| Formula | Symmetry | Method | Mean atomic volume [Å^3/atom] | lab value |
|---|---|---|---|---|
| orthorhombic TiPt3 | Pmmn, #59 | r²SCAN | 15.2 | TiPt3 (P-3m1): volume 14.61 Å³/atom (diffraction) |
| trigonal W2TiSi2C5 | P3m1, #156 | PET-OMat-S (machine-learned potential) | 12.1 | - |